Computed values

Within SCAN, monoclinic Rb2InLaS4 in P2/m is found to have a CBM effective mass of 0.27 m_e. Within DFT (r2SCAN), tetragonal Nb2VAu2 in I4/mmm is found to have an electrical resistivity at 300 K of 45.1 uOhm cm. tetragonal SrYAl4 in I-4m2 was studied in WC, where its enthalpy of formation equals -0.28 eV per atom. trigonal CsLiZn2P2 in P-3m1 was studied in hybrid DFT (HSE06), where its theoretical direct band gap equals 1.945 eV. Within SevenNet-0 (machine-learned potential), orthorhombic TiVNi6 in Cmmm is found to have a lowest zone-centre optic mode frequency (negative when imaginary) of 112.8 1/cm. Within DFT (r2SCAN), rhombohedral CsLaTe2 in R3m (remark: without LO-TO splitting) is found to have a highest-frequency Γ mode without LO–TO splitting of 141 1/cm. trigonal Ti2Sn3S7Se3 in P3m1 (-1.5% uniaxial strain along [11-20]) was studied in rVV10, where its volume per atom equals 22.9 Å^3/atom. Within DFT (LDA), tetragonal GaHCl in I4/mmm is found to have a volume per atom of 20.0 Å^3/atom. Ga2S3 in Cm was studied in DFT (r2SCAN), where its enthalpy of formation equals -0.83 eV per atom. Experiment gives Ga2S3 (Cc) a formation enthalpy of -122.8 kcal/mol (298 K). Mn2CoGa in F-43m (+2.4% biaxial strain in the (111) plane, other dimensions held) was studied in MS-PBEl, where its magnetization M equals 2.00 μ_B/atom. In experiments on unstrained Mn2CoGa (F-43m), the saturation moment per atom is 0.495 μB (polycrystal, 5 K, SQUID). Within hybrid DFT (HSE06), trigonal RhPt2Ge2 in P-3m1 (remark: without LO-TO splitting) is found to have a highest-frequency Γ mode without LO–TO splitting of 235 1/cm. Within DFT (PBEsol), TiRu2Si in Fm-3m (remark: without LO-TO splitting) is found to have a highest-frequency Γ mode without LO–TO splitting of 301 1/cm. Within HSE12s, tetragonal SnSi7 in P-4m2 (+1% biaxial strain in the (001) plane) is found to have a theoretical direct band gap of 0.829 eV. InAl2BP4 in R3m (at 8 GPa) was studied in DFT (PBEsol), where its volume per atom equals 17.8 Å^3/atom. BaInSi2Ge in Imm2 was studied in DFT (PBEsol), where its volume per atom equals 23.5 Å^3/atom. Within optB88-vdW, orthorhombic Mg2CdO3 in Immm is found to have a volume per atom of 10.9 Å^3/atom. Within DFT (PBEsol), tetragonal Ca4O3S in I-42m (at 12 GPa) is found to have an ε_s of 10.4. Within hybrid DFT (HSE06), rhombohedral Cd4SSeTe2 in R3m is found to have a theoretical energy band gap of 0.91 eV. Within hybrid DFT (HSE06), hexagonal MgLaZn in P-62m is found to have a C33 of 77.77 GPa, a C44 of 30.98 GPa, a Poisson's ratio (Voigt–Reuss–Hill average) of 0.294, an isotropic aggregate V_P of 3.784 km/s, a transverse sound velocity v_t of the polycrystalline aggregate of 2.044 km/s and a θ_D^el of 230.0 K. Ga4Te3Se3 in P1 (at 6 GPa) was studied in hybrid DFT (HSE06), where its theoretical direct band gap equals 1.775 eV. Within hybrid DFT (HSE06), Y2ScInN4 in P4/mmm (+3% biaxial strain in the (001) plane) is found to have a theoretical energy band gap of 0.46 eV. orthorhombic Ag2SO2 in Fdd2 was studied in DFT (r2SCAN) (remark: doubtful: the cell and its end members may not have kept one structure), where its alloy formation enthalpy from the Fdd2 parent compounds Ag2O3 and Ag2S3 equals 65.15 meV per atom. Within DFT (PBEsol), monoclinic Ba6Se3TeS2 in C2/m (remark: doubtful) is found to have a CBM effective mass of 0.40 m_e. Within DFT (r2SCAN), hcp magnesium metal (-3.6% uniaxial strain along [11-20]) is found to have an electronic density of states near the Fermi level (within about 0.2 eV) of 0.358 states/eV per atom, an average electron speed at the Fermi level of 9.505 10⁵ m/s, an isotropically averaged Drude plasma energy of 7.364 eV, an orientation-averaged ρλ product of 10.78 10⁻¹⁶ Ω m² and an axial stress under uniaxial loading (tensile positive) of -2.213 GPa. rhombohedral Ir4P4Te3S in R3 was studied in DFT (r2SCAN), where its volume per atom equals 17.8 Å^3/atom. orthorhombic TaNbAs2O10 in Amm2 was studied in DFT (PBEsol), where its enthalpy of formation equals -1.91 eV per atom. rhombohedral Ba4N2FCl in R-3m was studied in DFT (LDA), where its CBM effective mass equals 0.57 m_e. monoclinic Al6P3SbAs2 in Cm was studied in DFT (PBEsol), where its directional harmonic mean hole mass ⟨1/m_h*⟩⁻¹ equals 0.328 m_e, its modulus of rigidity (Hill average) equals 38.44 GPa, its Hill Young's modulus E_H equals 98.39 GPa, its Poisson's ratio (Voigt–Reuss–Hill average) equals 0.280 and its theoretical Vickers hardness (H_v, empirical model) equals 5.804 GPa. rhombohedral ZnCrF6 in R-3 (+2.4% uniaxial strain along [0001]) was studied in PBEsol+U, where its max. atomic spin moment m_s equals 1.993 μ_B. orthorhombic HZO (HfZrO4) in Pmn21 was studied in DD-RSH-CAM+SOC, where its theoretical energy band gap equals 5.49 eV. CaZnSe2 in R-3m was studied in r2SCAN+D3(BJ), where its directional harmonic mean hole mass ⟨1/m_h*⟩⁻¹ equals 0.421 m_e. Within r2SCAN+D3(BJ)-ATM, tetragonal CuIn2PSe2 in I-4m2 is found to have a volume per atom of 24.7 Å^3/atom.